Experiment gives TiO2 (P42/mnm) a C44 of 125 GPa (rutile, single crystal, 293 K), a Poisson's ratio of 0.28 (rutile), a longitudinal speed of sound of 9.15 km/s (rutile, polycrystal), a transverse speed of sound of 5.4 km/s (rutile, single crystal) and a Debye temperature of 784.4 K (rutile, 298 K, from elastic constants, Hill average of single-crystal elastic constants, ultrasonic pulse).
Task: estimate the MACE-MPA-0 (machine-learned potential) result for rutile titanium(IV) oxide (P42/mnm, tetragonal).
Answer: elastic stiffness constant C44 109.0 GPa, Poisson's ratio (Hill) 0.278, longitudinal wave velocity of the polycrystalline aggregate 9.019 km/s, vt (polycrystal) 5.003 km/s and θD from elastic constants 753.4 K

Measurements on Mo (Im-3m) find a C44 of 110 GPa (bcc, single crystal, 298 K), a plasma energy of 7.2 eV (295 K, Drude fit), a Poisson's ratio of 0.293 (bcc), a longitudinal speed of sound of 6475 m/s, or 6.475 km/s (293 K) and a transverse speed of sound of 3.35 km/s (polycrystal, 295 K). Measurements on Mo (Im-3m) find a product of resistivity and mean free path of 7.7 10⁻¹⁶ Ω m² (film, 295 K, by Fuchs' model, Fuchs-Sondheimer fit of resistivity against thickness).
Task: estimate the DFT (PBEsol) result for bcc molybdenum.
Answer: elastic stiffness constant C44 107.2 GPa, Drude ħω_p (rms average over x, y and z) 8.831 eV, orientation-averaged ρλ product 5.870 10⁻¹⁶ Ω m², Poisson's ratio (Hill) 0.305, longitudinal wave velocity of the polycrystalline aggregate 6.582 km/s and vt (polycrystal) 3.490 km/s

Q: What does PET-OMAD-S+D3(BJ) (machine-learned potential) give for In3Sc5N8 (P3m1, trigonal)?
A: The elastic stiffness constant C44 is 104.2 GPa, the Poisson's ratio (Hill) is 0.320, the longitudinal wave velocity of the polycrystalline aggregate is 6.869 km/s, the vt (polycrystal) is 3.533 km/s and the θD from elastic constants is 495.4 K.

Q: What does DFT (PBE) give for TaNiSi (F-43m, cubic)?
A: The elastic stiffness constant C44 is 74.32 GPa, the Poisson's ratio (Hill) is 0.331, the longitudinal wave velocity of the polycrystalline aggregate is 5.374 km/s, the vt (polycrystal) is 2.703 km/s and the θD from elastic constants is 364.6 K.

Task: estimate the PET-OMat-S (machine-learned potential) result for NbW2Re (P4mm, tetragonal).
Answer: elastic stiffness constant C44 120.8 GPa, Poisson's ratio (Hill) 0.298, longitudinal wave velocity of the polycrystalline aggregate 5.221 km/s, vt (polycrystal) 2.801 km/s and θD from elastic constants 366.8 K

Task: estimate the MACE-MPA-0 (machine-learned potential) result for Zn4GeSiO8 (I-4, tetragonal).
Answer: elastic stiffness constant C44 60.48 GPa, Poisson's ratio (Hill) 0.350, longitudinal wave velocity of the polycrystalline aggregate 6.109 km/s, vt (polycrystal) 2.937 km/s and θD from elastic constants 426.4 K

In the lab, ReO3 (Pm-3m) shows a C44 of 68 GPa (ReO3 type, single crystal, 303 K, free vibration resonance), a Poisson's ratio of 0.212 (cubic, 300 K, Hill average from single-crystal elastic constants, ultrasonic pulse) and a Debye temperature of 544 K (ReO3 type, single crystal, 78 K, from elastic constants).
Task: estimate the DFT (PBEsol) result for cubic rhenium(VI) oxide.
Answer: elastic stiffness constant C44 68.17 GPa, Poisson's ratio (Hill) 0.285, longitudinal wave velocity of the polycrystalline aggregate 7.704 km/s, vt (polycrystal) 4.223 km/s and θD from elastic constants 590.6 K

Q: What does SevenNet-l3i5 (machine-learned potential) give for TiAlP2 (P-4m2, tetragonal)?
A: The elastic stiffness constant C44 is 31.91 GPa, the Poisson's ratio (Hill) is 0.375, the longitudinal wave velocity of the polycrystalline aggregate is 6.893 km/s, the vt (polycrystal) is 3.078 km/s and the θD from elastic constants is 371.0 K.